Simulation summary

1. BaNb2O6 [C2/m], -1.6% uniaxial strain along [001]: rev-vdW-DF2 computed energy band gap 3.5 eV; vs lab value: unstrained BaNb2O6 (C2221): band gap = 3.84 eV (powder, diffuse reflectance)
2. K₂BaMo₂O₈ [No. 166], +1% uniaxial strain along [1-100]: HSE06 computed energy band gap 6.0 eV
3. Mg₄SSe₃ [No. 221]: DD-PBE0 computed energy band gap 2.9 eV
4. Ba₂H₃Br [No. 164]: HSE06 computed energy band gap 3.1 eV
5. Ti2ZrVGe2 [P-4m2], -0.5% biaxial strain in the (001) plane: SG4 computed energy band gap 0.0 eV
6. NaZnSO4F [C2/c]: CAM-B3LYP computed energy band gap 9.9 eV
7. BaAg₂SiS₃Se [No. 1]: HSE06 (remark: doubtful) computed energy band gap 1.8 eV
8. NaGeAs [No. 186], on the lattice of NaGeP: HSE06 computed energy band gap 1.1 eV
9. ScTaO4 [C2/c], on the lattice of YTaO4: HSE03 computed energy band gap 4.9 eV
10. W₅Mo₃ [No. 6]: PBEsol computed energy band gap 0.0 eV
11. Re₃Ga [No. 225], on the lattice of Mn3Ga: HISS computed energy band gap 0.0 eV
12. TaNbV₃ [No. 8], at 6 GPa: HSE06 computed energy band gap 0.0 eV